Simulation summary

orthorhombic CoPtSi₂ (space group Pmm2, #25) | r2SCAN (remark: doubtful: it includes the strain energy of another functional's geometry) | formation energy: -0.39 eV/atom
NiAs-type MoN (space group P63/mmc) | rev-vdW-DF2 | volume: 10.0 Å³/atom [experiment: MoN (P63mc): volume 10.01 Å³/atom (diffraction)]
trigonal Al₂Mo (space group P-3m1, #164) | PBEsol | lowest optical phonon at the zone centre (negative if imaginary): 70.13 cm⁻¹
monoclinic Mg₃Zn₃SSe₅ (space group Cm, #8) | HSE06@PBE | calculated smallest direct gap: 2.708 eV
rhombohedral In₅P₃Sb₂ (space group R3m, #160) | PBEsol | formation energy: -0.10 eV/atom
ReGe2 (space group I4/mmm) | r2SCAN | density of states within about 0.2 eV of the Fermi level: 0.498 states/eV per atom | mean Fermi velocity: 6.011 10⁵ m/s | shear modulus (Hill average): 96.04 GPa | Young's modulus (Hill average): 245.9 GPa | energy relative to the C2/m structure: 251.9 meV/atom | Poisson's ratio (Hill average): 0.280
CuPt-ordered In₂SbAs, (0001) in-plane biaxial strain of +2.4% | PET-OMat-S (machine-learned potential) | energy relative to the unstrained cell: 10.63 meV/atom | mean in-plane stress, positive in tension: 2.025 GPa
AlNbO4 (space group Pbcn), -2.4% biaxial strain in the (001) plane | PBEsol | electron effective mass: 1.11 m_e
rhombohedral MgInAlO₄ (space group R3m, #160), -1.2% [0001] uniaxial strain | PBEsol | electron effective mass: 0.30 m_e
ScGaN2 (space group P3m1), on the lattice of ScInN2 | PBE (remark: without LO-TO splitting) | highest zone-center phonon: 514 cm-1
tetragonal InNaO (space group P4/mmm, #123), (110) in-plane biaxial strain of +1.5% | PET-MAD-S 1.6 (machine-learned potential) | volume: 16.7 Å³/atom
trigonal WMoSTe₃ (space group P3m1, #156), -2% [11-20] uniaxial strain | rev-vdW-DF2 (remark: doubtful) | electron effective mass: 0.49 m_e
BaMgTi2O6 (space group R3m) | PBEsol | density: 4.778 g/cm³ | mean distance to the nearest neighbour: 1.957 Å | lattice constant a: 5.520 Å | lattice constant c: 13.96 Å | mean distance from the Mg site to its 12 nearest neighbours: 2.732 Å
tetragonal YBi₂O₄Cl (space group P4/mmm, #123), (110)-plane biaxial strain: +2.25%, cell clamped out of plane | LDA | calculated band gap: 1.27 eV [experiment: YBi2O4Cl (P4/mmm): optical gap 2.5 eV (from a Tauc plot that assumes an indirect gap, at an unstated temperature, by diffuse reflectance, on a powder)]
hexagonal PtAg (space group P6₃/mmc, #194) | PBE | volume: 16.4 Å³/atom
rhombohedral KSn₄P₃O₁₂ (space group R3c, #161), (0001) in-plane biaxial strain of -1.2% | PBE | calculated band gap: 3.75 eV